Calculated properties

According to r²SCAN, ErPt3 in Pm-3m has a volume per atom of 17.0 Å^3/atom. Experiment gives it a volume of 16.63 Å³/atom (diffraction). According to MACE-MPA-0 (machine-learned potential), CdTlSbS in R3m has a volume per atom of 32.5 Å^3/atom. At the r²SCAN level, Pb2SnSSe2 in Imm2 shows a volume per atom of 27.9 Å^3/atom. At the GGA-PBEsol level, ordered Sn0.5Ge0.5O2 in I-4 shows a volume per atom of 18.7 Å^3/atom. According to GGA-PBEsol, Y4S3O4 in Amm2 (at 4.5 GPa) has a volume per atom of 15.8 Å^3/atom. According to PET-OMat-S (machine-learned potential), Pt2Cu2Mn in R-3m (remark: not the ground state) has a volume per atom of 14.0 Å^3/atom. At the SevenNet-0 (machine-learned potential) level, Rh2TiGe in Fm-3m shows a volume per atom of 14.7 Å^3/atom. According to SevenNet-l3i5 (machine-learned potential), Cs2LiAlH6 in Fm-3m has a volume per atom of 15.2 Å^3/atom. At the r2SCAN+D3(BJ) level, C6H15N3O7 in P21 (at 0.5 GPa) shows a volume per atom of 8.1 Å^3/atom. Experiment gives C6H15N3O7 (P21) at ambient pressure a volume of 8.63 Å³/atom (98 K, diffraction). According to GGA-PBEsol, Mg2Cu3SbO6 in R-3c (biaxially strained by -2.4% in the (10-10) plane) has a volume per atom of 11.6 Å^3/atom. At the r²SCAN level, Sr4TiCoO8 in Cmmm (pressurized to 12 GPa) (remark: doubtful: the cells may be in different spin or electronic states, so their differences needn't come from the stated change) shows a volume per atom of 12.1 Å^3/atom. At the GGA-PBEsol level, Bi2SnO5 in Cmc21 shows a volume per atom of 15.5 Å^3/atom. At the GGA-PBEsol level, Pb2CdSnTe4 in Imma (Imma-ordered, unlike-pair fraction 62%) shows a volume per atom of 31.2 Å^3/atom. According to PET-OMat-S (machine-learned potential), Pt7Cu in Fm-3m has a volume per atom of 15.2 Å^3/atom. Experimentally, it has a volume of 14.77 Å³/atom (diffraction). According to PET-MAD-S 1.6 (machine-learned potential), IrSn2 in Fm-3m (biaxially strained by +1.5% in the (110) plane) has a volume per atom of 21.8 Å^3/atom. As measured, unstrained IrSn2 (Fm-3m) has a volume of 21.22 Å³/atom (diffraction). According to GGA-PBEsol, Au5Si3 in P4/mmm has a volume per atom of 16.5 Å^3/atom. At the MACE-MPA-0 (machine-learned potential) level, β-Pt2Si shows a volume per atom of 14.8 Å^3/atom. Experimentally, Pt2Si (I4/mmm) has a volume of 15.49 Å³/atom (diffraction). At the r²SCAN level, RhCo2Ru2Al5 in P4/mmm shows a volume per atom of 12.5 Å^3/atom. At the r²SCAN level, CSi5 in C222 shows a volume per atom of 16.3 Å^3/atom. According to GGA-PBEsol, Ta2Nb2C5 in Cm (biaxially strained by -2.4% in the (001) plane) has a volume per atom of 11.4 Å^3/atom. At the GGA-PBEsol level, Hf5N4 in I4/m shows a volume per atom of 12.6 Å^3/atom. According to GGA-PBEsol, ordered Ga0.5Al0.5Bi in Cm has a volume per atom of 31.9 Å^3/atom. According to GGA-PBEsol, PbSnZnSe3 in P2_1/m has a volume per atom of 26.9 Å^3/atom. At the GGA-PBEsol level, Cd8SeS3Te4 in Pm (at 2 GPa) shows a volume per atom of 28.6 Å^3/atom.